Computed values

Compound  Symmetry  Case  Functional  Theoretical smallest direct gap [eV]  experiment
TiO2  C2/m  -  r2SCAN  3.079  TiO2 (anatase, I41/amd): smallest direct gap 3.98 eV (experiment quoted from earlier work)
RbAuI2  P6_3/mmc  -  r2SCAN0  5.117  -
RbNCO  R3m  -  rSCAN  4.955  -
SnS2  R-3m  -  LDA  1.382  SnS2 (CdI2 type, P-3m1): smallest direct gap 2.88 eV (single crystal, forbidden direct transitions, optical absorption)
GeBi2SeTe3  R3m  +3.6% biaxial strain in the (11-20) plane, other dimensions held  HISS  0.364  -
Ba2Ag2S2Se  C2/m  -  SCAN  1.421  -
MgZnO2  C2/m  -  LDA  2.418  MgZnO2 (alloy, P63mc): band gap 4.5 eV (film)
SrCaAg2P2  P-3m1  -  TPSS  0.178  -